Computed values

Within RPBE, Si2CGe (R3m) is found to have a calculated bandgap of 0.00 eV.

anti-CdCl2-type caesium oxide was studied in PBEsol, where its low-frequency dielectric constant equals 11.7.

V2WNbO8 (Cmm2) (spins ferromagnetic) was studied in PBEsol (remark: doubtful), where its largest on-site spin moment equals 1.417 Bohr magnetons.

Zr2LuYO7 (Imma) was studied in PBE (remark: doubtful: it includes the strain energy of another functional's geometry), where its formation enthalpy equals -3.44 eV atom⁻¹.

Within WC, ordered Ta0.5Nb0.5P (P-6m2) (remark: doubtful: it includes the strain energy of another functional's geometry) is found to have a formation enthalpy of -0.76 eV atom⁻¹.

When unstrained InSb (zincblende, F-43m) is measured, the highest zone-centre phonon is 179.6 cm⁻¹ (300 K, polarized micro-Raman). zincblende indium antimonide (+1% biaxial strain in the (001) plane) was studied in PBEsol (remark: doubtful: differences from other cells or methods may come from unequal k-meshes, smearings or other settings; without LO-TO splitting), where its highest-frequency Γ mode without LO–TO splitting equals 171 cm-1.

Within PBE, LiMg6InO8 (P4/mmm) (+1.5% biaxial strain in the (110) plane, other dimensions held) is found to have a calculated minimum vertical band gap of 2.432 eV.

TiNbAlC (P-6m2) was studied in PBE (remark: doubtful: it includes the strain energy of another functional's geometry), where its formation enthalpy equals -0.67 eV atom⁻¹.

Within r²SCAN+rVV10, Ti3TaS8 (P-3m1) is found to have an electronic density of states near the Fermi level (within about 0.4 eV) of 0.239 states/eV per atom.

orthorhombic SiSe2 (Ibam) (+0.75% biaxial strain in the (001) plane) was studied in rev-vdW-DF2, where its me* equals 0.60 m₀.

Within RPBE, a sheet of Mo2SSe3 (+4% uniaxial strain along a shortest lattice vector) is found to have an E(ε) − E(0) of 14.06 meV/atom and a uniaxial membrane stress (negative in compression) of 3.455 N/m.

Sn2Ge3C3 (Pm) was studied in PBE, where its formation enthalpy equals 0.71 eV atom⁻¹.